[RPBE] elpasolite Cs2LiLaI6: hole effective mass mh* harmonically averaged over directions = 1.245 m0, Voigt–Reuss–Hill shear modulus = 5.17 GPa, isotropic Young's modulus in the Voigt–Reuss–Hill (VRH) scheme = 13.32 GPa, C11 = 16.86 GPa, C12 = 7.35 GPa
[PBE+D3(BJ)] ordered InTe0.5Se0.5 in Cm, -2.4% axial strain along [100] at fixed cross-section: hole effective mass mh* harmonically averaged over directions = 0.124 m0, E_strain = 3.422 meV/atom, uniaxial stress (tension positive) = -1.415 GPa
[r2SCAN] rock salt SnS: heat of formation = -0.40 eV/atom [measured: SnS (Pnma): formation enthalpy = -105 kJ/mol, or -0.544 eV/atom]
[PBEsol] TiW4 in Fmmm, (001) in-plane biaxial strain of +0.8%: V/N = 15.8 Å³ per atom
[HSE06@PBE] SrH4O3 in Pmc21, (100) in-plane biaxial strain of +0.8%: calculated band gap Eg = 6.24 eV
[MACE-MPA-0 (machine-learned potential)] AsGaSc2N4 in Pm: softest optical mode frequency at q = 0 (negative if unstable) = 81.91 1/cm
[EAM (force field)] TaPt3 in Pmmn, -1% biaxial strain in the (001) plane: V/N = 16.0 Å³ per atom [measured: unstrained TaPt3 (Pmmn): volume = 15.39 Å³/atom (diffraction)]
[PBE] CsRbZrCl6 in F-43m, [110] axis strained uniaxially by +1.6% (remark: doubtful): electron band mass = 2.53 m0